1. diamond (C): GGA-PBEsol Poisson's ratio (Voigt–Reuss–Hill average) 0.077, empirically estimated Vickers hardness 79.82 GPa, longitudinal sound speed in the polycrystalline material 18.02 km/s, v_t (polycrystal) 12.20 km/s, Debye temperature derived from elastic moduli 2229 K; vs measured: Poisson's ratio 0.07 (diamond, indenter), Knoop hardness 8820 kgf/mm² (diamond, 110 g load), longitudinal speed of sound 18.15 km/s (295 K, Voigt-Reuss-Hill average of measured elastic constants), transverse speed of sound 12.304 km/s (cubic, 0 K), Debye temperature 1840 K (diamond, approximate value)
2. ZB GaAs: LDA Poisson's ratio (Voigt–Reuss–Hill average) 0.255, empirically estimated Vickers hardness 6.707 GPa, longitudinal sound speed in the polycrystalline material 5.012 km/s, v_t (polycrystal) 2.874 km/s, Debye temperature derived from elastic moduli 337.5 K; vs measured: Poisson's ratio 0.244 (isotropic average of measured elastic constants), Knoop hardness 750 kgf/mm², or 7.35 GPa (300 K), longitudinal speed of sound 5.24 km/s, transverse speed of sound 3.35 km/s (single crystal, 300 K, piezoelectrically active shear mode), Debye temperature 360 K (300 K)